Q: What does DFT-PBEsol give for Fe$_{5}$Co$_{2}$Ni (space group Cmm2, orthorhombic)?
A: The electronic density of states near the Fermi level (within about 0.2 eV) is 1.154 states/eV per atom, the DOS spin polarization near E$_{F}$ is -33.20 % and the highest spin moment of any atom is 2.396 μB.

Task: estimate the SevenNet-l3i5 (machine-learned potential) result for NbNi$_{2}$Si$_{2}$ (space group I4/mmm, tetragonal).
Answer: formation energy -0.59 eV atom⁻¹

Q: What does DFT (r2SCAN) give for Nb$_{6}$Co$_{7}$ mu phase (at a pressure of 5 GPa)?
A: The volumetric change is -4.487 %.

Q: What does r²SCAN+D3(BJ) give for Si2S3Se (space group Fmm2) (at 12 GPa)?
A: The volume is 15.4 A^3/atom.

Task: estimate the DD-RSH-CAM result for BaSiS$_{3}$ (space group C2/m, monoclinic).
Answer: calculated minimum direct band gap 4.877 eV

Task: estimate the GAM result for RbTlAu$_{2}$I$_{4}$ (space group I222, orthorhombic).
Answer: calculated energy gap 2.87 eV

Q: What does rev-vdW-DF2 give for AsSeBr (space group P3m1)?
A: The elastic stiffness constant C$_{13}$ is 12.76 GPa, the elastic stiffness constant C$_{33}$ is 32.21 GPa, the elastic stiffness constant C$_{44}$ is 11.04 GPa, the median optical excitation energy is 3.148 eV and the ν (Hill average) is 0.255.

Q: What does GW (G0W0@PBEsol) give for tetragonal perovskite BTO?
A: The calculated energy gap is 3.44 eV.
Measurements on it find a band gap of 3.25 eV.

Task: estimate the r²SCAN+D3(BJ) result for orpiment (arsenic(III) sulfide) ((010)-plane biaxial strain: -2%).
Answer: volume 22.8 A^3/atom
When unstrained As2S3 (P21/c) is measured, the volume is 23.14 Å³/atom (diffraction).

Q: What does DFT-PBEsol give for V$_{4}$WIr$_{5}$ (space group P4/mmm, tetragonal)?
A: The formation energy is -0.46 eV atom⁻¹.

Q: What does DFT (r2SCAN) give for BaCaSb (space group P4/nmm, tetragonal)?
A: The frequency of the lowest Γ-point optical mode (negative values denote imaginary frequencies) is 44.36 1/cm.

Task: estimate the DFT (r2SCAN) result for MgZnSSe (space group Pm, monoclinic) ((001)-plane biaxial strain: +1.6%).
Answer: total energy per atom referenced to zero strain 3.838 meV per atom and average in-plane stress (σ$_{xx}$ + σ$_{yy}$)/2 (tensile > 0) 1.738 GPa

Task: estimate the DFT (r2SCAN) result for MgB4 (space group Pnma) (+1.2% biaxial strain in the (001) plane).
Answer: electron effective mass m* 0.44 m_e

Task: estimate the DFT-PBEsol result for Ni$_{10}$HgAu (space group C2/m, monoclinic) ([010], [100] shear strain component = +6.75%).
Answer: calculated energy gap 0.00 eV

Q: What does MACE-MPA-0 (machine-learned potential) give for MgInGaTe$_{4}$ (space group I$\bar{4}$, tetragonal)?
A: The bulk elastic modulus is 27 GPa.

Task: estimate the AM05 result for SiGe (space group P-4m2).
Answer: volume 21.5 A^3/atom

Q: What does hybrid DFT (HSE06) give for BeCdHgTe$_{3}$ (space group Cm, monoclinic)?
A: The formation energy is -0.42 eV atom⁻¹.

Task: estimate the SevenNet-l3i5 (machine-learned potential) result for double perovskite Ba2MnWO6 (space group Fm-3m) (remark: not the ground state).
Answer: Hill shear modulus 56.73 GPa, E$_{VRH}$ 147.4 GPa, elastic stiffness constant C$_{11}$ 186.4 GPa, elastic stiffness constant C$_{12}$ 90.76 GPa, elastic stiffness constant C$_{44}$ 63.59 GPa and ν (Hill average) 0.300

Q: What does PET-OMAD-S (machine-learned potential) give for icosahedral boron arsenide (B$_{6}$As)?
A: The formation energy is -0.16 eV atom⁻¹.

Q: What does DFT-PBEsol give for VPd$_{6}$In (space group P4/mmm, tetragonal) (at a pressure of 5 GPa)?
A: The volume is 14.5 A^3/atom.

Task: estimate the PET-OMAD-S (machine-learned potential) result for ZrNb$_{2}$WC$_{4}$ (space group R3m, rhombohedral).
Answer: volume 11.2 A^3/atom

Task: estimate the rev-vdW-DF2 result for silver(II) fluoride (space group Immm, orthorhombic) ((010)-plane biaxial strain: +4.5%).
Answer: calculated energy gap 0.00 eV
Experiment gives unstrained AgF2 (alpha-AgF2, Pbca) a band gap of 2.2 eV (ceramic, spectroscopic ellipsometry).

Q: What does DFT-PBEsol give for ordered Sn$_{0.125}$Ge$_{0.625}$Si$_{0.25}$ (space group Pmm2, orthorhombic)?
A: The volume is 23.5 A^3/atom.

Q: What does r²SCAN+rVV10 give for C$_{15}$Bi$_{2}$O$_{15}$W$_{3}$ (space group P$\bar{1}$, triclinic) (at a pressure of 2 GPa)?
A: The maximum distance from O to its first-shell neighbors is 1.151 Å.